Simulation summary

At the PBE level, Bi2LuAlO6 (R3) shows an average volume per atom of 16 Å^3/atom.
At the PBE0 level, CsCl-type CsBr (Pm-3m) shows a calculated minimum vertical band gap of 6.544 eV. In experiments on it, the band gap is 7.3 eV (CsCl type, mostly low-temperature values).
According to PBE, ordered HgS$_{0.5}$Se$_{0.5}$ (R3m) (remark: without LO-TO splitting) has a highest-frequency Γ mode without LO–TO splitting of 226 cm-1.
At the LDA level, MoTaW (Fmm2) shows an average volume per atom of 16 Å^3/atom.
According to PET-MAD-S 1.6+D3(BJ) (machine-learned potential), AlBr$_2$Cl$_2$Cu (Cm) has an average volume per atom of 23 Å^3/atom.
According to LDA, CdPbTe$_2$ (R$\bar{3}$m) has an average volume per atom of 29 Å^3/atom.
According to PBEsol, ordered Hf$_{0.5}$Ti$_{0.5}$VSi$_2$ (Pm) has an average volume per atom of 14 Å^3/atom.
According to PBEsol, C$_2$CrTa (R$\bar{3}$m) (antiferromagnetic order between adjacent (10$\bar{1}$1) planes) has a density of states within about 0.4 eV of the Fermi energy of 0.440 states/eV per atom, a largest local magnetic moment (spin contribution) of 1.543 μ_B and a ΔE vs. ferromagnetic start of -21.86 meV per Cr atom.
According to PBEsol, N$_4$NbTi$_3$ (Pm$\bar{3}$m) has an E$_{form}$ of -1.8 eV per atom.
According to PBEsol, CoIr (R$\bar{3}$m) (-0.8% biaxial strain parallel to (0001)) has a lattice parameter a of 2.614 Å, a c lattice constant of 12.46 Å, a density ρ of 16.96 g/cm^3, an average nearest-neighbor distance of 2.568 Å, a shortest bond length from Ir to its first coordination sphere of 2.568 Å and a distance from Ir to its farthest first-shell neighbor of 2.614 Å.
According to TPSS, a 2D sheet of CPH$_6$F has a hole eff. mass (directional harmonic avg.) of 3.145 mₑ.
According to PBEsol, CsLaS$_6$Ti$_2$ (P$\bar{6}$m2) has a lattice parameter a of 6.563 Å, a c lattice constant of 5.660 Å, a density ρ of 4.403 g/cm^3, an average nearest-neighbor distance of 2.577 Å, a shortest bond length from S to its first coordination sphere of 2.393 Å and a distance from S to its farthest first-shell neighbor of 2.415 Å.
At the GW (G0W0 from LDA) level, HfSSe (P3m1) shows a calculated bandgap of 1.1 eV.
At the LDA level, Sc2Ge2Se5 (P-3m1) shows an E$_{form}$ of -1.0 eV per atom.
According to PBEsol, ordered Ta$_{0.5}$Nb$_{0.5}$NiAl$_2$ (Cm) (at 2.5 GPa) has a distance from Ta to its farthest first-shell neighbor of 2.796 Å and a relative volume change of -1.575 %.
At the PBE level, Ba3Zr2S7 (I4/mmm) (-0.8% biaxial strain in the (001) plane) shows a lattice parameter a of 4.984 Å, a c lattice constant of 25.85 Å, a density ρ of 4.236 g/cm^3, an average nearest-neighbor distance of 2.697 Å, a shortest bond length from Zr to its first coordination sphere of 2.494 Å and a distance from Zr to its farthest first-shell neighbor of 2.596 Å. As measured, unstrained Ba3Zr2S7 (I4/mmm) has a = 4.998, c = 25.502 Å (295 K).
At the rev-vdW-DF2 level, Mo$_3$Se$_8$Sn (Imm2) shows an E$_{form}$ of -0.4 eV per atom.
According to PW91, MnCoAsBr (P3m1) (at 4 GPa) has a density of states within about 0.2 eV of the Fermi energy of 0.660 states/eV per atom, a Fermi-surface average of v$_F$ of 2.315 10⁵ m/s, a spin polarisation in the vicinity of the Fermi level of -23.22 % and a largest local magnetic moment (spin contribution) of 2.774 μ_B.
At the PBEsol level, ordered Ba$_{0.75}$Sr$_{0.25}$Te (Pm$\bar{3}$m) (under uniaxial strain of -1% in the [110] direction) shows an ε(0) of 13.
According to PBEsol, a 2D sheet of MoSSe$_3$Te$_2$W$_2$ (+1.5% equibiaxial in-plane strain) (remark: doubtful) has a hole eff. mass (directional harmonic avg.) of 0.491 mₑ.
According to PBE, BiLiO$_6$Zr$_2$ (P4/mmm) has an average volume per atom of 14 Å^3/atom.
According to PET-MAD-S 1.6 (machine-learned potential), Ga$_2$InO$_6$Sc (R3) (-1.5% biaxial strain parallel to (0001)) has an average volume per atom of 11 Å^3/atom.
According to PBE, C15 NaPt2 (Fd-3m) has a lowest Γ-point phonon frequency excluding acoustic modes (imaginary reported as negative) of 73.18 cm-1.
According to PET-OMat-S (machine-learned potential), Be$_4$CdSe$_5$ (I$\bar{4}$m2) has an elastic modulus C$_{44}$ of 44.71 GPa, a Poisson's ratio (Hill) of 0.253, a polycrystalline P-wave velocity of 5.031 km s⁻¹, a speed of sound (shear waves, polycrystal) of 2.894 km s⁻¹ and a θ$_D$ from elastic constants of 355.6 K.